Simulation summary

compound	space group	case	measured	theory	remark	result
PbP	C2/m	-	-	LAK	-	DOS near E_F (about ±0.4 eV) 0.364 states/eV per atom
Ba₂ZrPbO₆	I4/m	+1.6% biaxial strain in the (001) plane, other dimensions held	-	r²SCAN	-	average electron effective mass 0.37 m_0
SnPSe₃	C2/m	-	SnPSe3 (Pc): band gap 2.0 eV (77 K)	WC	-	calculated minimum direct band gap 0.495 eV
PbFeCO₂	P4/mmm	-	-	vdW-DF-C09	-	average volume per atom 11.6 Å³ per atom
rock-salt muriate of potash	Fm3̄m	-3.6% biaxial strain in the (001) plane	unstrained KCl (Fm-3m): volume 31.15 Å³/atom (diffraction)	GGA-PBEsol	-	average volume per atom 28.8 Å³ per atom
TaSiCSn	R3m	-	-	rev-vdW-DF2	-	calculated band gap 0.00 eV
Ni	Fm-3m	-	shear modulus 78 GPa (approximate value), Young's modulus 207 GPa (bulk), C11 246.5 GPa (cubic, single crystal, 298 K)	WC	-	DOS near E_F (about ±0.2 eV) 1.621 states/eV per atom; mean Fermi velocity ⟨v_F⟩ 2.965 10⁵ m/s; spin polarisation near the Fermi level -79.47 %; Hill-averaged shear modulus G_H 107.3 GPa; Young's modulus E in the Hill approximation 278.2 GPa; elastic constant C11 318.1 GPa
InAlAsP	Pmn21	on the lattice of InGaAsP	-	GGA-PBEsol	-	mean distance to the closest neighbouring atom 2.426 Å; mean distance d_avg of the 4 nearest atoms from the Al site 2.438 Å
Si₄GeC₃	P4̄3m	-	-	vdW-DF-cx	-	calculated band gap 0.00 eV
SnHgSeTe	Pmm2	-	-	rSCAN	-	DOS near E_F (about ±0.2 eV) 0.184 states/eV per atom; mean Fermi velocity ⟨v_F⟩ 7.147 10⁵ m/s
GaAlO₃	P2₁	+1.5% uniaxial strain along [100]	-	GGA-PBE	-	average volume per atom 14.3 Å³ per atom
Sr2LaBiO6	P4/mmm	-	-	GGA-PBE	-	formation energy -2.13 eV atom⁻¹
D023 hafnium trialuminide	I4/mmm	-	a = 3.89 Å (TiAl3 type (DO22), high-temperature form), density 6.31 g/cm³ (X-ray)	r²SCAN	-	length of lattice vector a 3.973 Å; lattice constant c 17.05 Å; density 6.401 g/cm³; mean distance to the closest neighbouring atom 2.810 Å
Ta₇NbC₈	C2/m	+1% biaxial strain in the (001) plane	-	r²SCAN+D3(BJ)	-	DOS near E_F (about ±0.4 eV) 0.314 states/eV per atom
TaNbN₂	P2/m	-	-	DFT-LDA	-	DOS near E_F (about ±0.4 eV) 0.421 states/eV per atom
Pt₂CuAl	P4/mmm	+3.6% uniaxial strain along [001]	-	EAM (force field)	doubtful: it relaxed to a cell whose proportions differ from the given one's by over 8%; without LO-TO splitting	highest phonon wavenumber at q = 0 (without LO–TO splitting) 295 cm^-1